crystal; symmetry; case; functional; remark; volume [A^3/atom]; expt.
GeSi2O6; C2; -; PET-MAD-S 1.6 (machine-learned potential); -; 13.0; -
CaAg4Sb2; R-3m; -; MACE-MPA-0 (machine-learned potential); -; 22.8; -
Al3PAs2; Imm2; -; CHGNet 0.3.0 (machine-learned potential); -; 22.5; -
rock salt SnTe; Fm-3m; +2% (001) biaxial strain; PBEsol; -; 32.2; unstrained SnTe (Fm-3m): volume 31.55 Å³/atom (diffraction)
TaW5; Cmmm; -; SevenNet-l3i5 (machine-learned potential); -; 16.4; -
WTiO4; Pmmm; +1.5% (100) biaxial strain; PET-OMAD-S (machine-learned potential); -; 11.0; -
cubic InN; -; -4.5% (001) biaxial strain; LDA; -; 14.7; unstrained InN (P63mc): volume 15.39 Å³/atom (diffraction)
zinc blende CdS; F-43m; -; MACE-MPA-0 (machine-learned potential); -; 26.3; volume 24.81 Å³/atom (diffraction)
Pd5AuSn2; Amm2; -; PBEsol; -; 16.1; -
CsSnCl2Br perovskite; P4/mmm; +1% (001) biaxial strain; SCAN; -; 36.7; -
GeSiO4; F-43m; -; SevenNet-l3i5 (machine-learned potential); -; 19.1; -
2H-NbSe2; -; -0.5% (0001) biaxial strain; r²SCAN+D3(BJ); -; 21.5; unstrained NbSe2 (P63/mmc): volume 21.44 Å³/atom (diffraction)
PtCu; P4mm; -; LDA; -; 13.0; -
K2ClBr; R-3m; +0.75% (0001) biaxial strain; PET-OMat-S (machine-learned potential); -; 35.4; -
Sn2GeSi; Pmm2; -1.5% (001) biaxial strain; PBEsol; -; 27.1; -
LiInTe2; P3m1; -; PET-MAD-S 1.6 (machine-learned potential); -; 32.8; -
Be2TaScGe2; P-3m1; at 4 GPa; PBEsol; -; 13.7; -
HfTe2; P-3m1; -; rev-vdW-DF2; -; 30.7; -
LaYH2O4; Pm; -; MACE-MPA-0 (machine-learned potential); -; 12.5; -
Ga5ScN6; R3; -; GFN1-xTB (tight binding); -; 12.3; -
Ga3AsSb2; I-4m2; -; MACE-MPA-0 (machine-learned potential); -; 27.7; -
CaSnO3; P4mm; -; rigid-ion Morse (force field); -; 13.0; CaSnO3 (Pm-3m): volume 10.97 Å³/atom (diffraction)
MnS; Cmc2_1; -; SevenNet-0 (machine-learned potential); doubtful; 22.6; MnS (F-43m): volume 21.95 Å³/atom (diffraction)
VMn3Al2; R-3c; -; PBE; -; 12.8; -
SrFe2F8; I422; -; PBE+U; -; 14.9; -
Cr3Ga; Pm-3n; -; MACE-MPA-0 (machine-learned potential); -; 12.3; volume 12.58 Å³/atom (diffraction)
Ni2TlAl; P4/mmm; -; PBE; -; 14.6; -
PdCoSi2; P4mm; -; PBE; -; 12.9; -
In4SbBi3; Pmma; Pmma ordering, 50% unlike pairs; PBE; -; 31.0; -
TiNi3GeSi3; Pm; -; PET-OMat-S (machine-learned potential); doubtful: it relaxed to a cell whose proportions differ from the given one's by over 8%; 13.6; -
Co2CuAl2; I4/mmm; -; SevenNet-l3i5 (machine-learned potential); -; 12.4; -
Sn2TiSiO8; Cmm2; -; PBEsol; -; 10.6; -